First-principles data

When a sheet of ScBi₂SbTe₆ [Cm, #8] (1L) is calculated with HSE06, the theoretical bandgap energy is 1.48 eV.
When a sheet of bulk Janus 3R-MoSSe (N = 3 layers) is calculated with PBE+D3(BJ), the cleaving energy is 0.63 J/m².
When a sheet of Ga₃Te₂Se [C2/m, #12] (1L) is calculated with HSE06@PBE, the theoretical min. direct gap is 2.077 eV. When Ga3Te2Se (alloy, C2/m) is measured, the band gap is 1.78 eV (nanostructure, room-temperature photoluminescence).
We ran PBEsol on Ga incorporated on the Ge sublattice (site 2 of 2) in HfZrGe₂O₈ [I-4, #82] (1 out of 4) and found that its net spin magnetisation per cell is 1 μ_B and its maximum site-projected spin moment is 0.099 μ_B.
When TaW₆ [Fmmm, #69] is calculated with r2SCAN, the lattice constant a is 3.182 angstrom, the lattice constant b is 4.507 angstrom, the lattice constant c is 31.52 angstrom, the crystal density is 18.87 g/cm^3, the average nearest-neighbour interatomic distance is 2.737 angstrom and the shortest interatomic distance is 2.731 angstrom.
We ran r2SCAN on a neutral O self-interstitial in MgNiO₂ [R-3m, #166] (28 atoms/cell) and found that its maximum change in position of a host atom is 0.681 angstrom.
When a neutral vacancy on the S sublattice (site 2 of 2) in Li₃BS₃ (lithium orthothioborate) [Pnma, #62] (pure-element reservoirs, 28-atom supercell) is calculated with PBEsol+D3(BJ) (remark: doubtful: it includes the strain energy of another functional's geometry), the defect formation energy is 4.41 eV.
When the (10-10) surface of ZrTa2C3 [P-3m1] (11.0 Å film) is calculated with PBEsol, the surface energy per unit area is 3.96 J/m².
When rocksalt magnesium sulfide(001) surface (film thickness 10.4 Å) is calculated with PBEsol, the electron affinity is 2.76 eV.
We ran PBEsol on MgNiCr₂O₈ [C2/m, #12] and found that its theoretical bandgap energy is 0.82 eV.
We ran r2SCAN on neutral H at an interstitial site in HfSnS₄ [Imma, #74] (24 atoms/cell) and found that its maximum change in position of a host atom is 0.203 angstrom.
We ran WC on Fe incorporated on the Co sublattice (site 3 of 3) in TaWCo₄ [P-6m2, #187] (x_Fe = 12.5%) and found that its DOS within ~0.4 eV of EF is 1.344 states/eV per atom, its spin polarisation of the electronic states near the Fermi level is 1.60 %, its net spin magnetisation per cell is 1.79 μ_B and its maximum site-projected spin moment is 1.336 μ_B.
When P incorporated on the Te sublattice (next to 3 Bi and 3 S) in BiSbSTe₂ [R3m, #160] (doped at 1 in 14, biaxially strained by +1% in the (0001) plane) is calculated with PBE+D3(BJ), the lattice constant a is 4.239 angstrom.
When Ti₃VO₈ [C2/m, #12] is calculated with PET-OMat-S (machine-learned potential), the atomic volume is 10.6 Å^3/atom.
We ran r2SCAN on the (11-20) surface of ScY2AlO6 [P-6m2] (5.3 Å film) and found that its average nearest-neighbour interatomic distance is 1.962 angstrom, its distance between the top and bottom atomic planes of the slab is 3.625 angstrom and its shortest interatomic distance is 1.761 angstrom.
When N incorporated on the C sublattice in Zr₃C₂ [R-3c, #167] (x_N = 25%) is calculated with PBEsol+SOC, the DOS within ~0.4 eV of EF is 0.635 states/eV per atom.
When the (11-20) surface of Pb2SnSSe2 [P3m1] (8.6 Å film) is calculated with LAK, the electron affinity is 3.27 eV.
When the (0001) surface of Co3Ru [P63/mmc] (4.0 Å film) is calculated with r2SCAN, the theoretical bandgap energy is 0.00 eV.
We ran PBE on Cs₆OBrCl₃ [R-3c, #167] (remark: doubtful: it includes the strain energy of another functional's geometry) and found that its mixing enthalpy with respect to R-3c Cs₆OCl₄ and R-3c Cs₆OBr₄ is 6.836 meV/atom.
We ran LDA on HfTaN₂ [P-6m2, #187] and found that its DOS within ~0.2 eV of EF is 0.318 states/eV per atom and its average vF is 5.016 10⁵ m/s.
We ran PBEsol on Cu₆ZnBi [P-6m2, #187] and found that its lattice constant a is 5.487 angstrom, its lattice constant c is 4.179 angstrom, its crystal density is 9.993 g/cm^3, its average nearest-neighbour interatomic distance is 2.552 angstrom and its average nearest-neighbor distance around Zn (CN = 12) is 2.682 angstrom.
We ran r2SCAN+rVV10 on a sheet of Sn₂SSe [Amm2, #38] (N = 2 layers) (remark: doubtful) and found that its average electron effective mass is 1.01 mₑ.
We ran PBEsol on a (110) film of ScRu (about 9 Å thick) and found that its workfunction is 4.06 eV.
We ran LDA on P incorporated on the S sublattice in Ti₂SeS [Pmm2, #25] (biaxially strained by +1.2% in the (010) plane ({11-20} in parent hexagonal indices), 1 out of 8 replaced) and found that its substitutional energy is 1.06 eV.